Simulation summary

GdCoAgB2 in I-4m2, #119 by GGA-PBEsol → formation energy -0.08 eV atom⁻¹
CuFe4AlSe8 in F-43m, #216, lattice fixed to that of CuCo4AlSe8 by LDA → net magnetization 0.29 μ_B/atom
Ba3WS6 in Fm-3m, #225, at 6 GPa by B3LYP → calculated band gap 1.02 eV
KSnI2Br in P4/mmm, #123 by GGA-PBEsol → calculated band gap 0.00 eV
theta-dinickel silicide in P63/mmc, #194, at 10 GPa by r²SCAN → near-Fermi-level density of states (DOS, window half-width ≈ 0.2 eV) 0.521 states/eV per atom
Au2CuGe3 in P-3m1, #164 by GGA-PBE → formation energy 0.03 eV atom⁻¹
La2LuScO6 in Pm, #6 by PET-OMat-S (machine-learned potential) → volume 16.7 Å³ per atom
TiNiSi4 in R-3m, #166 by r²SCAN (remark: doubtful: it includes the strain energy of another functional's geometry) → formation energy -0.34 eV atom⁻¹
W2MoO9 in Cmmm, #65, +2% biaxial (001) strain at constant perpendicular cell length by GGA-PBEsol → average nearest-neighbour interatomic distance 1.916 Å, shortest O–neighbor distance in the first coordination shell 1.901 Å, distance from oxygen to the furthest atom in its first coordination sphere 1.937 Å
Fe3Co in Cmmm, #65, +1.5% axial strain in the [010] direction by GGA-PBE → volume 11.6 Å³ per atom
AgVO3 in Fd-3m by r²SCAN → volume 12.0 Å³ per atom; vs experiment: AgVO3 (C2/c): volume 14.08 Å³/atom (diffraction)
MnCl2 in C2/m, -2% biaxial strain in the (001) plane by LDA → net magnetization 0.00 μ_B/atom